Computed values

Calculations on hexagonal Pt2SnY (P6_3/mmc) with r2SCAN meta-GGA yield a ΔE_f of -1.1 eV per atom.

Calculations on CuCNS (P63mc) (-3% uniaxial strain along [11-20]) with HSE06 hybrid DFT yield a theoretical smallest direct gap of 3.553 eV, an E(ε) − E(0) of 1.746 meV atom⁻¹ and a uniaxial stress (+ tensile, − compressive) of -0.994 GPa. Measurements on CuCNS (rhombohedral beta-CuCNS, R3m) find a smallest direct gap of 3.84 eV (film, UV-vis absorption).

Calculations on rhombohedral AlAuSr2 (R3m) with DFT-LDA yield an electronic density of states near the Fermi level (within about 0.2 eV) of 0.852 states/eV per atom and an avg. Fermi velocity v_F of 3.405 10⁵ m/s.

With GGA-PBEsol, we obtain for CaIrO3-type GeMgO3 (at a pressure of 8 GPa) a volume of 9 A^3/atom. Experiment gives GeMgO3 (C2/c) at ambient pressure a volume of 10.88 Å³/atom (293 K, diffraction).